DFT results

Task: estimate the r2SCAN meta-GGA result for RbCdYBr₆ [P312].
Answer: average electron effective mass 0.65 m₀

Q: What does TM give for MoCuNi₂ [I4/mmm] (on the lattice of MoPtNi2)?
A: The mean density of states in a window of roughly ±0.2 eV centred on EF is 1.024 states/eV per atom, the avg. Fermi velocity vF is 1.897 10⁵ m/s, the spin polarization P close to the Fermi level is 11.88 % and the largest on-site spin moment is 0.330 Bohr magnetons.

Q: What does WC give for LiCo2Ge [Fm-3m]?
A: The mean density of states in a window of roughly ±0.2 eV centred on EF is 0.613 states/eV per atom and the avg. Fermi velocity vF is 3.650 10⁵ m/s.

Q: What does DFT (PBEsol) give for Ga2AlBN4 [P-42m] (+1.5% biaxial strain in the (001) plane)?
A: The calculated band gap Eg is 2.84 eV.

Q: What does HSE06 hybrid DFT give for BeZnPbTe₃ [Cc] (remark: without LO-TO splitting)?
A: The highest-frequency Γ mode without LO–TO splitting is 449 cm-1.

Task: estimate the EV93 result for Ba₃GeSe₅ [I4/mcm].
Answer: hole effective mass (harmonic mean over directions) 0.648 m₀

Task: estimate the rVV10 result for Pb₅SnS₅Te [P3m1].
Answer: volume per atom 29.2 Å3/atom

Task: estimate the CHGNet 0.3.0+D3(BJ) (machine-learned potential) result for MgBe₅S₂Te₄ [P3m1] (+1.5% uniaxial strain along [0001]).
Answer: lowest zone-center optical phonon frequency (negative if imaginary) 16.60 cm-1

Task: estimate the HSE06 hybrid DFT result for SrCo₂In₂ [I4/mmm] (remark: without LO-TO splitting).
Answer: highest-frequency Γ mode without LO–TO splitting 246 cm-1

Task: estimate the PET-OMat-S (machine-learned potential) result for HfTa₃Si₂ [Fmm2].
Answer: lowest zone-center optical phonon frequency (negative if imaginary) 104.5 cm-1

Q: What does HSE06 hybrid DFT give for Ni₂Ga₂Sn [P-3m1]?
A: The mean density of states in a window of roughly ±0.2 eV centred on EF is 0.188 states/eV per atom.

Task: estimate the DFT (PBEsol) result for SrIrRhB₂ [I-4m2].
Answer: mean density of states in a window of roughly ±0.2 eV centred on EF 0.146 states/eV per atom, shear modulus (VRH average) 71.73 GPa, aggregate Young's modulus Y (VRH) 174.7 GPa, c11 293.6 GPa, c12 106.8 GPa and c13 28.33 GPa

Task: estimate the AM05 result for ordered Al₀.₅Ga₀.₅Te [P4/mmm].
Answer: mean density of states in a window of roughly ±0.4 eV centred on EF 0.359 states/eV per atom and highest zone-center phonon frequency of the computed cell 166.3 cm-1

Task: estimate the SevenNet-l3i5 (machine-learned potential) result for Hf3RhCu2 [P4/mmm].
Answer: lowest zone-center optical phonon frequency (negative if imaginary) 52.89 cm-1

Q: What does MACE-MPA-0 (machine-learned potential) give for ordered LiIn₀.₅Ga₀.₅Te₂ [I-4]?
A: The ΔEf is -0.65 eV atom⁻¹.

Task: estimate the HSE06 hybrid DFT result for BaMg₂PAs [P3m1].
Answer: volume per atom 25.9 Å3/atom

Q: What does r2SCAN meta-GGA give for CaF2 [Fm-3m] (+1.5% uniaxial strain along [110]) (remark: without LO-TO splitting)?
A: The highest-frequency Γ mode without LO–TO splitting is 329 cm-1.
Experiment gives unstrained CaF2 (fluorite, Fm-3m) a highest zone-centre phonon of 320 cm⁻¹ (Raman spectroscopy).

Q: What does EAM (force field) give for WPd₂ [Immm] (+2% biaxial strain in the (001) plane) (remark: without LO-TO splitting)?
A: The highest-frequency Γ mode without LO–TO splitting is 173 cm-1.

Q: What does r2SCAN meta-GGA give for K₂SF₄Cl₂ [I4/m]?
A: The ΔEf is -1.87 eV atom⁻¹.

Task: estimate the WC result for Sc₄IrAu [P4/mmm] (remark: doubtful: a missing or small moment may come from starting with too little spin, or none).
Answer: largest on-site spin moment 0.000 Bohr magnetons

Task: estimate the PET-OMat-S (machine-learned potential) result for TiV₂MoO₆ [R3] (+2.4% biaxial strain in the (11-20) plane, other dimensions held).
Answer: E_strain 12.49 meV atom⁻¹ and direction-averaged in-plane stress σip (positive for tension) 7.546 GPa

Q: What does DFT (PBEsol) give for CsKAu2F8 [Imm2]?
A: The lowest zone-center optical phonon frequency (negative if imaginary) is -35.82 cm-1, the direction-averaged optical dielectric constant is 2.545 and the zero-frequency electronic refractive index (directional average) is 1.595.

Task: estimate the HSE06 hybrid DFT result for Lu₃FeSb [Pm-3m].
Answer: calculated band gap Eg 0.00 eV

Q: What does DFT-LDA give for MgMo2S4 [Fd-3m] (remark: doubtful: it includes the strain energy of another functional's geometry)?
A: The ΔEf is -0.78 eV atom⁻¹.

Task: estimate the HSE12 result for PbGa₂S₂Se₂ [Cccm] (remark: without LO-TO splitting).
Answer: highest-frequency Γ mode without LO–TO splitting 387 cm-1

Q: What does r2SCAN meta-GGA give for Ga2AlP2As [Cm] (+1.6% uniaxial strain along [100])?
A: The lowest zone-center optical phonon frequency (negative if imaginary) is 70.20 cm-1, the direction-averaged optical dielectric constant is 9.225 and the zero-frequency electronic refractive index (directional average) is 3.037.

Task: estimate the HSE06+D3 result for rhombohedral Se [R-3] (at 4 GPa).
Answer: lowest zone-center optical phonon frequency (negative if imaginary) 92.79 cm-1

Task: estimate the SevenNet-l3i5 (machine-learned potential) result for NbTiGe [I4/mmm].
Answer: volume per atom 16.4 Å3/atom

Task: estimate the rev-vdW-DF2 result for MgCu2In [P4/mmm].
Answer: volume per atom 16.1 Å3/atom

Task: estimate the HSE06 hybrid DFT result for Sn3MgSSe3 [R3m].
Answer: volume per atom 25.3 Å3/atom

Q: What does r2SCAN+D3(BJ) give for stannite Cu2CdSnS4 [I-42m]?
A: The ΔEf is -0.58 eV atom⁻¹.

Q: What does DFT (PBEsol) give for ordered Mg₀.₂₅Cd₀.₇₅Ge₂ [R-3m]?
A: The mean density of states in a window of roughly ±0.4 eV centred on EF is 0.310 states/eV per atom, the highest zone-center phonon frequency of the computed cell is 251.8 cm-1 and the mixing energy relative to MgGe₂ and CdGe₂ in the R-3m structure is 7.857 meV atom⁻¹.